At the DFT (LDA) level, CoNiB₂ [P2₁/m] (-2.4% [001] uniaxial strain) (remark: doubtful: the average over energy may be far from the value at the Fermi level itself, and can even change the other way) shows a DOS within ~0.2 eV of E_F of 0.461 states/eV per atom.

According to r²SCAN+D3(BJ), Zn₃In₂S₆ [P3m1] (+1.5% [11̄00] uniaxial strain) has a computed bandgap of 0.35 eV. As measured, unstrained Zn3In2S6 (P3m1) has a band gap of 2.8 eV (optical absorption).

According to DFT-PBE, Pb₂SiGeO₈ [Pm] has a V/N of 11.6 Å³/atom.

At the DFT-PBE level, HfNbN₂ [P6̄m2] shows a formation energy per atom of -1.35 eV atom⁻¹.

According to DFT-PBEsol, AgGaSeTe [P4mm] (same cell size and shape as NaGaSeTe) has a computed bandgap of 0.00 eV.

At the hybrid DFT (HSE06) level, SbGaAs₂ [Pm] shows a computed direct gap E_g,dir of 0.609 eV.

According to DFT (LDA), Pb₃SnSe₄ [Cmmm] has a computed bandgap of 0.00 eV.

According to DFT-PBEsol, Pb₂GeSn [P4̄m2] has a DOS within ~0.2 eV of E_F of 0.206 states/eV per atom and a Fermi velocity averaged over the Fermi surface of 6.595 10⁵ m/s.